Computed values

compound  symmetry  case  functional  remark  calculated bandgap [eV]  experimental value
cubic MgZrPdAl  F-43m  at the lattice parameters of MgZrPdZn  r2SCAN  -  0.00  -
hexagonal LiBaP  P6_3/mmc  -  N12-SX  -  1.68  -
trigonal ordered Mg0.25Hg0.5Zn0.25S  P3m1  -  CAM-B3LYP  -  4.00  -
trigonal Ta3TiN2  P3m1  -  HSEsol+SOC  -  0.00  -
Ba4BiTeSBr  I-4m2  -  r²SCAN0  -  1.88  -
trigonal TiPdTe4  P-3m1  at the lattice parameters of PtPdTe4  LDA  -  0.00  -
orthorhombic CuGaSeTe  I2_12_12_1  biaxially strained by +2.4% in the (100) plane  vdW-DF3-opt2  -  0.00  CuGaSeTe (I-42d): band gap 1.5 eV (film, optical transmittance and reflectance)
In2Ga2STe3  P3m1  +3% biaxial strain in the (0001) plane  HSE06+D3(BJ)  -  0.53  -
orthorhombic IrRu3  Pmmm  -  PBEsol  -  0.00  -
cubic ScRhZn4  F-43m  +2.4% uniaxial deformation along [001]  BLYP  -  0.22  -
monoclinic K2Li4LaAcAs4  C2/m  -  HSE06  -  1.55  -
tetragonal Ag2CuSbS4  I-4  at the lattice parameters of Ag2CuAsS4  HSE06  -  1.11  -
trigonal TiSi5C6  P3m1  -  RS-DDH  -  1.64  -
MgCoNi2C  P4/mmm  -  AM05  -  0.00  -
Au  Fm-3m  -  N12  -  0.00  band gap 0 eV (a metal, no gap)
β-gallium sesquioxide  -  -  HSE06  -  4.17  band gap 4.6 eV (beta, monoclinic, powder, 300 K, diffuse reflectance)
tetragonal HfZrMoZn  P4mm  -  HISS  -  0.00  -
MgCd4Se5  I-4m2  on the lattice of MgCd4S5  N12-SX  -  2.26  -
rhombohedral InTaF6  R-3m  -  evGW@r²SCAN  -  8.64  -
RbCdCl2Br  P4/mmm  -  HSE06  -  2.62  -
cubic PtAs2 (platinum diarsenide)  Pa-3  -  rev-vdW-DF2  -  0.21  band gap 0.5 eV (ceramic, thermal gap, approximate, resistivity vs temperature)
monoclinic SnW2Se6  C2/m  -  HISS+SOC  doubtful: so small a gap may close between the k-points  0.09  -
orthorhombic TaVGa  Imma  ε_biax = +1% in the (100) plane, all other strains zero  HSE06  -  0.00  -
InFeB2O6  R-3  -  mTASK  not the ground state  2.69  -